Calculated properties

crystal & space group & case & functional & remark & result & measured \\
\hline
ScNiGe & P-62m & - & r2SCAN meta-GGA & - & calculated band gap 0.0 eV & - \\
AgZn2InSe4 & I-42m & ε_biax = -4.5% in the (001) plane, all other strains zero & HSE06 hybrid DFT & - & calculated band gap 1.7 eV & - \\
CsRb2InI6 & R3 & - & r2SCAN+D3(BJ) & - & CBM effective mass 0.86 m_e & - \\
SrAu3Ga2 & P6/mmm & - & GGA-PBEsol & - & lowest ω_opt(Γ) (< 0 if imaginary) 32.40 cm⁻¹ & - \\
ZrTa3Zn2 & Fmm2 & - & GGA-PBEsol & - & lowest ω_opt(Γ) (< 0 if imaginary) 60.44 cm⁻¹; electron-phonon coupling strength λ 0.918; 300 K electron mean free path 2.068 nm & - \\
TiVMoCu & F-43m & - & r2SCAN meta-GGA & - & V/N 14 Å³/atom & - \\
MgCd3Pb2O8 & R-3m & in the unit cell of MgCd3Sn2O8 & TASK & - & calculated band gap 0.6 eV & - \\
r-BN & - & uniaxial ε_[11-20] = +2%, ε⊥ = 0 & rev-vdW-DF2 & - & strain-induced change in total energy 9.380 meV per atom; uniaxial normal stress (compression negative) 16.76 GPa & - \\
InAl6P4Sb3 & Cm & - & r2SCAN meta-GGA & - & calculated band gap 0.6 eV & - \\
FePTe & P21/c & - & HSE06 hybrid DFT & - & V/N 16 Å³/atom & - \\
AlBN2 & P-4m2 & pressure: 10 GPa & HSE06+BSE & - & index of refraction at 589 nm (excitons included) 2.261 & - \\
Cr3N & P6322 & - & PET-OMat-S (machine-learned potential) & - & V/N 10 Å³/atom & - \\
HgGa2Se2 & R-3m & - & PBEsol0 & - & V/N 27 Å³/atom & - \\
CaMgBiI & R-3m & - & DFT-LDA & - & lowest ω_opt(Γ) (< 0 if imaginary) 34.97 cm⁻¹ & - \\
SmYO2Br2 & Imma & (001) biaxial strain, ε = -1% & r2SCAN+SOC & - & net spin moment 0.8 μB/atom & - \\
Ge2SeTe & R3m & +3% uniaxial strain along [1-100], other dimensions held & DFT-LDA & - & strain-induced change in total energy 5.399 meV per atom; uniaxial normal stress (compression negative) 2.331 GPa & - \\
Cd2HgZnSe4 & Cm & - & M11 & - & calculated min. direct gap 5.461 eV & - \\
Be2ZnSe3 & Cc & ε_biax = +3.6% in the (001) plane, all other strains zero & r2SCAN meta-GGA & without LO-TO splitting & maximum zone-center phonon frequency (no LO-TO splitting) 493 cm⁻¹ & - \\
Pb3HfTi2O9 & P4mm & - & mBEEF & doubtful: it relaxed to a cell whose proportions differ from the given one's by over 8% & hole eff. mass (directional harmonic avg.) 0.696 m_e & - \\
InGaN2 & R3m & - & GGA-PBEsol & - & calculated band gap 0.2 eV & In0.5Ga0.5N (alloy, wurtzite, P63mc): band gap = 1.75 eV (film, 295 K, optical absorption) \\
AlSi3C3N & Pm & in the unit cell of GaSi3C3N & HSE06 hybrid DFT & - & calculated min. direct gap 4.310 eV & - \\
NbAuLi & Cmme & at 9 GPa & HISS & - & N(E) within ~0.2 eV of EF 0.346 states/eV per atom & - \\
TiGe3C4 & P3m1 & - & GGA-PBEsol & - & hole eff. mass (directional harmonic avg.) 0.521 m_e; Voigt–Reuss–Hill shear modulus 98.80 GPa; isotropic Young's modulus in the Voigt–Reuss–Hill (VRH) scheme 250.1 GPa; elastic constant C11 357.1 GPa; elastic constant C12 100.8 GPa & - \\
MgSc2In & Cmcm & - & r2SCAN meta-GGA & - & resistivity ρ at 300 K 25 μΩ·cm & - \\